Simulation summary

Q: What does r²SCAN give for Sm2Ni2Si2I (space group P-4m2)?
A: The density ρ is 6.37 g/cm³ and the electronic DOS g(EF) is 0.322 per eV per atom.

Task: estimate the r²SCAN result for the tetragonal CaLa2S4 (100) surface (space group I-42d) (alternative termination).
Answer: surface energy per unit area 0.7 J/m2

Q: What does r2SCAN+U give for rhombohedral CaFeSnSb2(PO4)6 (space group R3) (remark: the magnetic order is undecided)?
A: The largest atomic magnetic moment is 3.46 Bohr magnetons, the volume magnetization μ0M is 0.10 T and the energy gain of the FM state over the most stable alternative spin configuration is 0.0 meV per magnetic atom.

Q: What does r²SCAN give for the monoclinic Ca8As2S5 (31-4) surface (space group C2/m)?
A: The surface energy per unit area is 0.6 J/m2.

Q: What does r2SCAN+rVV10 give for monoclinic CsAg3Se2 (space group C2/m)?
A: The bulk modulus K is 36 GPa.

Q: What does HSE06 give for monoclinic LiSc2Ti2N5 (space group C2)?
A: The calculated Eg (direct) is 2.07 eV, the density ρ is 4.30 g/cm³ and the formation energy with respect to competing phases is 50 meV per atom.

Q: What does r2SCAN+U give for tetragonal Ba4FeMo3O16 (space group P-4)?
A: The net magnetization is 0.0 μ_B/atom.

Q: What does HSE06, as a correction to r2SCAN+rVV10 give for the (100) surface of Li2NiTeO6 (space group Pnn2)?
A: The ionization potential from the HSE06 hybrid functional is 8.61 eV and the E_vac − EC (HSE06) is 5.87 eV.

Q: What does r²SCAN give for monoclinic Ba6Ca2Bi3AsSe2 (space group C2)?
A: The shear elastic modulus is 15 GPa and the elastic modulus (E) is 37 GPa.

Task: estimate the r2SCAN+U result for Ba2CaCrO6 (space group P21/m).
Answer: density ρ 4.55 g/cm³ and formation energy with respect to competing phases 75 meV per atom

Task: estimate the r²SCAN result for the cubic BP (110) surface.
Answer: surface energy per unit area 2.1 J/m2

Q: What does r2SCAN+rVV10 give for orthorhombic Sr3Rh3Zn (space group Cmcm)?
A: The shear elastic modulus is 28 GPa and the elastic modulus (E) is 74 GPa.

In experiments on SiC (4H, P63mc), the band gap is 3.2 eV (scanning tunnelling spectroscopy).
Q: What does GW (G0W0@r2SCAN) give for monoclinic SiC (space group P2_1)?
A: The calculated band gap Eg is 3.6 eV.

Q: What does r2SCAN+U give for CoFe7Mo12O48 (space group P1)?
A: The density ρ is 3.60 g/cm³ and the formation energy with respect to competing phases is 7 meV per atom.

Q: What does r2SCAN+rVV10 give for the (111) surface of Cd3Al2Sn3As8 (space group P-42m) (remark: may be polar)?
A: The surface energy per unit area is 0.8 J/m2.

Task: estimate the r²SCAN result for the (001) surface of ScNbSi (space group I4/mmm).
Answer: WF 2.9 eV

Q: What does r²SCAN give for cubic Sc4C3 (space group I-43d)?
A: The density ρ is 3.84 g/cm³, the formation energy with respect to competing phases is -46 meV per atom and the E_coh is 6.21 eV per atom.

Task: estimate the HSE06 result for orthorhombic perovskite ScAlO3 (remark: without LO-TO splitting).
Answer: highest Γ-point phonon frequency 731 cm^-1

Q: What does HSE06 give for monoclinic La4O4(O2)3 (space group C2/m)?
A: The calculated Eg (direct) is 2.16 eV.

Task: estimate the r²SCAN result for tetragonal Ni3Sn8 (space group P4/mmm).
Answer: formation energy per atom -0.1 eV per atom

Q: What does r2SCAN+U give for triclinic Ba15BiCu8W8O48 (space group P1)?
A: The atomic volume is 14 A^3/atom.

Task: estimate the r²SCAN result for tetragonal Ta2CoIr3 (space group I4_1md).
Answer: shear elastic modulus 127 GPa and elastic modulus (E) 332 GPa

Q: What does r²SCAN give for the hexagonal Ti2Mo2GaC3 (10-12) surface (space group P6_3/mmc)?
A: The surface energy per unit area is 2.2 J/m2.

Q: What does r²SCAN give for a neutral Bi vacancy in monoclinic BiAuO2 (space group P2_1/m) (Bi-rich regime)?
A: The energy of formation is 4.5 eV.

Q: What does r2SCAN+rVV10 give for monoclinic GdBi18Sb5Se36 (space group Pm)?
A: The shear elastic modulus is 12 GPa and the elastic modulus (E) is 33 GPa.

Task: estimate the r2SCAN+rVV10 result for post-aragonite SrCO3 (space group Pmmn).
Answer: net magnetization 0.0 μ_B/atom

Task: estimate the r²SCAN result for the rhombohedral Ga3P6N13 (10-11) surface (space group R3m) (remark: may be polar).
Answer: surface energy per unit area 1.9 J/m2

Task: estimate the r²SCAN result for CaMg2AsP (space group P3m1).
Answer: net magnetization 0.0 μ_B/atom

Q: What does r2SCAN+rVV10 give for cubic MgIn2S4 (space group Fd-3m)?
A: The calculated Eg (direct) is 2.16 eV.

Q: What does r²SCAN give for NiCuAl3 (space group P3m1)?
A: The bulk modulus K is 132 GPa.

Task: estimate the r²SCAN result for LiCdAl3P4 (space group P-43m).
Answer: density ρ 2.99 g/cm³, formation energy with respect to competing phases 61 meV per atom and E_coh 3.62 eV per atom

Q: What does HSE06 give for Li2GaAlS4 (space group I-4)?
A: The net magnetization is 0.0 μ_B/atom.